Calculated properties

Task: estimate the TASK result for InAl4N2As3 (I-4m2) (on the lattice of GaAl4N2As3).
Answer: electronic density of states near the Fermi level (within about 0.2 eV) 0.075 states/eV per atom

In experiments on unstrained BaTe (Fm-3m), the volume is 42.62 Å³/atom (diffraction).
Q: What does PBEsol give for rock-salt BaTe (Fm-3m) (+0.75% biaxial strain in the (001) plane)?
A: The atomic volume is 42.6 Å^3/atom.

Q: What does r²SCAN give for tetragonal YTa2Ni2 (#139)?
A: The atomic volume is 17.9 Å^3/atom.

Q: What does PET-OMAD-S (machine-learned potential) give for cubic Cu2As (#225)?
A: The polycrystalline longitudinal elastic wave velocity v_l is 4.445 km s⁻¹, the transverse acoustic velocity v_T in polycrystalline form is 1.876 km s⁻¹ and the Debye temperature from elastic constants is 257.1 K.

Task: estimate the OFR2 result for tetragonal Ga3AsSb2 (#115).
Answer: theoretical E_g (direct) 0.185 eV

Task: estimate the PBEsol result for AgLiSn2Br6 (R3).
Answer: enthalpy of formation -0.94 eV/atom

Q: What does r2SCAN+D3(BJ) give for trigonal SbSBr (#156)?
A: The enthalpy of formation is -0.55 eV/atom.

Q: What does r2SCAN+SOC give for hexagonal Y3PdAl3Ge2 (#189)?
A: The atomic volume is 19.8 Å^3/atom.

Q: What does B3LYP give for trigonal Bi4As2Se3 (#164)?
A: The theoretical E_g (direct) is 1.212 eV.

Q: What does r²SCAN give for rhombohedral MgCN2 (#166)?
A: The G_H is 27.92 GPa, the modulus of elasticity (Hill average) is 77.12 GPa, the second-order elastic constant C11 is 158.5 GPa, the second-order elastic constant C12 is 46.40 GPa and the second-order elastic constant C13 is 60.49 GPa.

Q: What does r2SCAN+SOC give for orthorhombic SrMg2AuAg (#42)?
A: The theoretical band-gap energy is 0.00 eV.

Q: What does LDA give for rhombohedral Cu4Ni2Sn3Sb3 (#155)?
A: The electronic density of states near the Fermi level (within about 0.4 eV) is 0.392 states/eV per atom.

Task: estimate the HISS result for trigonal Nb2W (#164).
Answer: theoretical band-gap energy 0.00 eV

Task: estimate the HSE06 result for cubic CaYCdAg (#216) (remark: without LO-TO splitting).
Answer: maximum zone-center phonon frequency (no LO-TO splitting) 184 cm-1

Task: estimate the r²SCAN result for LaB2C2 (P4/mbm).
Answer: phonon-limited basal-plane resistivity at 300 K 11.88 uOhm cm, e-ph resistivity at 300 K (I ∥ c) 25.34 uOhm cm, electron-phonon coupling constant λ 0.341 and electron MFP at 300 K 12.79 nm

Q: What does r2SCAN+SOC give for TiZrBi (I4/mmm)?
A: The enthalpy of formation is -0.20 eV/atom.

Q: What does SevenNet-l3i5 (machine-learned potential) give for monoclinic SnSe2O6 (#14) (under biaxial strain of -1.2% in the (100) plane)?
A: The strain energy is 0.616 meV per atom and the half-trace of the in-plane stress tensor (compression negative) is -0.512 GPa.

Task: estimate the r2SCAN-L result for MgCu2Ga (P4/mmm) (+1.2% shear strain between [100] and [001]).
Answer: electronic density of states near the Fermi level (within about 0.2 eV) 0.275 states/eV per atom, average v_F 10.64 10⁵ m/s, strain energy 0.607 meV per atom and shear stress component 0.704 GPa

Task: estimate the PBEsol result for trigonal LaZn2Ge2 (#164).
Answer: ρλ figure of merit for c-axis transport 12.70 10⁻¹⁶ Ω m²

Task: estimate the r2SCAN+SOC result for BeZnB (F-43m).
Answer: electronic density of states near the Fermi level (within about 0.2 eV) 0.256 states/eV per atom, average v_F 10.40 10⁵ m/s, ħω_p (directional average) 8.738 eV and orientationally averaged ρλ figure of merit 6.979 10⁻¹⁶ Ω m²

When unstrained GaS (β, P63/mmc) is measured, the highest zone-centre phonon is 360.6 cm⁻¹ (single crystal, 298 K, A1g, highest Raman-active mode, Raman scattering).
Q: What does r2SCAN+D3(BJ) give for β-GaS (#194) (uniaxially strained by +3% along [11-20]) (remark: without LO-TO splitting)?
A: The maximum zone-center phonon frequency (no LO-TO splitting) is 360 cm-1.

Q: What does PET-OMat-S (machine-learned potential) give for tetragonal MgIrGa (#107)?
A: The atomic volume is 15.6 Å^3/atom.

Task: estimate the PET-OMAD-S (machine-learned potential) result for tetragonal Ca2WSeO8 (#82).
Answer: transverse acoustic velocity v_T in polycrystalline form 2.663 km s⁻¹ and Debye temperature from elastic constants 381.6 K

In experiments on YZn2 (Imma), the formation enthalpy is -143.8 kJ/mol (powder, 298 K, zinc vapour pressure by dew point).
Task: estimate the LDA result for hexagonal YZn2 (#189) (remark: doubtful: it includes the strain energy of another functional's geometry).
Answer: enthalpy of formation -0.36 eV/atom